PBEsol run on rhombohedral CuAg3O2 [R-3m] finished: D_calc = 7.213 g/cm³, average nearest-neighbor distance ⟨dNN⟩ = 1.931 Å, average distance from Cu to its 2 nearest neighbors = 1.799 Å, average distance from Ag to its 2 nearest neighbors = 2.064 Å
PBE run on hcp hafnium, -1% (0001) biaxial strain finished: volume = 22.3 Å³ per atom [measured: unstrained Hf (P63/mmc): volume = 22.38 Å³/atom (diffraction)]
PET-OMAD-S (machine-learned potential) run on rock salt zirconium nitride [Fm-3m], pressure: 10 GPa (remark: without LO-TO splitting) finished: ω_max(Γ) = 537 1/cm
r2SCAN run on MgGeN2 [P3m1], +1.5% biaxial strain in the (0001) plane finished: average electron effective mass = 0.13 m_0
PET-OMat-S+D3(BJ) (machine-learned potential) run on CuAu-type InGaP2 finished: volume = 22.8 Å³ per atom
LDA run on hexagonal RbAuTe [P6_3/mmc] finished: formation energy = -0.66 eV/atom
PBEsol run on cubic AuZnAs [F-43m] (remark: doubtful: the cell is unstable against strain in DFT) finished: C11 = 73.99 GPa, C12 = 99.15 GPa, C44 = -49.00 GPa
TPSS run on zinc blende aluminum phosphide [F-43m], -1.5% (001) biaxial strain finished: theoretical band-gap energy = 1.54 eV [measured: unstrained AlP (F-43m): band gap = 2.52 eV (0 K, indirect)]
r2SCAN run on rhombohedral NaNCO [R3m], pressure: 7.5 GPa finished: (V − V0)/V0 = -15.82 %
PBEsol run on TiSi2C3 [P3m1], -1.5% biaxial strain in the (0001) plane finished: strain-induced change in total energy = 8.016 meV per atom, mean in-plane normal stress in the tension-positive convention = -7.393 GPa
PBE run on AlB2-type VB2 [P6/mmm] finished: C13 = 125.3 GPa, C33 = 482.7 GPa, C44 = 224.5 GPa, isotropic Poisson ratio (VRH) = 0.169, polycrystalline P-wave velocity = 10.89 km s⁻¹, vt (polycrystal) = 6.876 km s⁻¹
PBEsol run on trigonal GaInN2 [P3m1] (remark: without LO-TO splitting) finished: ω_max(Γ) = 647 1/cm
GW (G0W0 from LDA) run on rock-salt BaSe [Fm-3m], -0.75% biaxial strain in the (001) plane finished: theoretical smallest direct gap = 3.074 eV [measured: unstrained BaSe (NaCl structure, Fm-3m): smallest direct gap = 3.66 eV (2 K, at X)]
rSCAN run on hexagonal Na3Sb [P63/mmc], +1% biaxial strain in the (0001) plane finished: average electron effective mass = 0.10 m_0
r2SCAN run on tetragonal PbHCl [P4/nmm] finished: volume = 19.3 Å³ per atom
PBEsol run on L1₁-ordered PtCu, +3% biaxial strain in (0001), no Poisson relaxation finished: min. optical phonon freq. at Γ (imag. as negative) = 110.1 1/cm, ρph(300 K) in the ab plane = 3.562 μΩ-cm, c-axis resistivity due to electron-phonon scattering at room temperature = 6.582 μΩ-cm, total EPC strength λ = 0.167, mean free path le of conduction electrons at room temperature = 23.67 nm